Within r²SCAN, RhBe3 (I4/mmm) is found to have a formation energy per atom of -0.44 eV/atom. Rb2Au3TlSb2 (R-3m, rhombohedral) was studied in r²SCAN+rVV10, where its formation energy per atom equals -0.30 eV/atom. Within HSE06+D3, calcium hydride iodide (P4/nmm, tetragonal) is found to have a formation energy per atom of -1.31 eV/atom. antimony selenoiodide (Pnma, orthorhombic) was studied in r²SCAN+rVV10, where its formation energy per atom equals -0.37 eV/atom. Measurements on it find a formation enthalpy of -77.31 kJ/mol (powder, 298 K, electromotive force). Within r²SCAN, YCoIrB2 (I-4m2, tetragonal) is found to have a formation energy per atom of -0.65 eV/atom. KMgBO3 (P213) was studied in r²SCAN, where its formation energy per atom equals -2.63 eV/atom. Within r²SCAN, NbRuB3 (Cmcm, orthorhombic) is found to have a formation energy per atom of -0.60 eV/atom. Within r²SCAN+rVV10, Th2AsO5F (P-1, triclinic) is found to have a formation energy per atom of -3.42 eV/atom.